DFT results

V₂Cr₂SiB₆ (Cmmm) by linear response in r2SCAN → electron-phonon coupling λ 0.25
(310) HgCd₂Te₂Se surface (Cmc2₁) by r2SCAN+rVV10 → surface energy 0.32 J/m²
Cs9AuO (Cmmm), (041) surface by r2SCAN (remark: perhaps lowered by a distortion) → surface energy 0.07 J/m²
RbBiInCl₆ (F4̄3m) by r2SCAN → formation energy -1.37 eV per atom
HgGe5Si2SbAs (C2) by r2SCAN → volume 26.7 Å³ per atom
(011̄2) Ta₂NiBe₃ surface (R3̄m) by r2SCAN → work function 4.10 eV
Cu4ZnAl (Amm2) by r2SCAN → formation energy -0.15 eV per atom
CaSc₄Se₄I₂ (P3̄m1) by r2SCAN+rVV10 → shear modulus 22 GPa, Young's modulus 57 GPa
K2InGaSn4 (Cc), temperature: 900, bands: hse06, carriers: electrons, doping: 19 by phonons at Γ and the response to a field (r2SCAN+rVV10) → static permittivity, as AMSET was given it 22.0, polar phonon's effective energy 9 meV
La₂W₃O₁₂ (P4̄2₁m) by r2SCAN0 → volume 19.0 Å³ per atom
Mn₂PdO₆ (Pnnm) by r2SCAN+U → shear modulus 117 GPa, Young's modulus 299 GPa
AgBi₈Cu₇O₈Se₂S₆ (Pm) by r2SCAN+rVV10 → formation energy -0.79 eV per atom
MnFeCo6 (P4/mmm) by phonons alone in PBEsol, with the spins held in order, at 300 K → phonon-limited resistivity at 300 K 6.31 μΩ cm, phonon-limited mean free path of electrons at 300 K 29.9 nm
Ga₃O₄ (C2/m) by r2SCAN → formation energy -1.97 eV per atom
AsTe₂ (P3̄m1) by r2SCAN+rVV10 → calculated band gap 0.31 eV
Pd₅Au₂O₈ (Immm) by Meep, on r2SCAN → wire-grid extinction ratio at 193 nm 26.9 dB, wire-grid transmittance at 193 nm 28 %
GdLu3O6 (R3), (10-14) surface by r2SCAN → surface energy 1.57 J/m²
Bi₂S₃ (P3̄m1) by optB88-vdW → volume 27.1 Å³ per atom [observed: Bi2S3 (Pnma): volume = 25.35 Å³/atom (diffraction)]
Bi₂Ti₂O₇ (P4₁2₁2) by r2SCANh → formation energy -2.40 eV per atom
CaSb₂Te₄ (R3̄m), temperature: 600, bands: hse06, carriers: holes, doping: 19 by AMSET without the carriers' screening of phonons (r2SCAN's bands fitted to HSE06's, with spin-orbit coupling) → mobility of holes at 600 K by AMSET 23 cm²/(V s), mobility of holes at 600 K by AMSET along the second-best axis 30 cm²/(V s), share of polar phonons in the pure crystal's scattering of holes at 600 K 94 %, rate at which polar phonons scatter holes in the pure crystal at 600 K 142.4 per ps, mobility with 10¹⁹ holes per cm³ at 600 K by AMSET 20 cm²/(V s), conductivity with 10¹⁹ holes per cm³ at 600 K by AMSET 32 S/cm
CuBe₂GaSe₄ (I4̄), temperature: 300 by Boltzmann equation in r2SCAN+rVV10 → mean lattice thermal conductivity in r2SCAN with dispersion forces at 300 K 15.7 W/(m K), lattice thermal conductivity in its worst direction at 300 K by the Boltzmann equation in r2SCAN 15.61 W/(m K), ratio of the best direction's lattice thermal conductivity to the worst's at 300 K by the Boltzmann equation in r2SCAN 1.01, mean width of the phonons, as a share of their frequency, at 300 K by the Boltzmann equation in r2SCAN 0.72 %, share of the lattice thermal conductivity that is tunnelling between modes at 300 K by the Boltzmann equation in r2SCAN 0.51 %
Mg₈Ni₃Mn₂O₁₃ (P1), temperature: 300 by Boltzmann equation in the hybrid HSE06 (remark: without scattering by spins) → mean lattice thermal conductivity in HSE06 at 300 K 12.3 W/(m K), lattice thermal conductivity in its worst direction at 300 K by the Boltzmann equation in HSE06 11.58 W/(m K), ratio of the best direction's lattice thermal conductivity to the worst's at 300 K by the Boltzmann equation in HSE06 1.16
(101̄3) BaCaGa₄ surface (P6/mmm) by r2SCAN (remark: perhaps lowered by a distortion) → surface energy 0.78 J/m²
AuO (P2₁/c), gap: own, wavelength: 193, period: 100, width: 30, height: 150 by r2SCAN, with independent particles → film's refractive index n at 193 nm 2.10, film's extinction coefficient k at 193 nm 1.47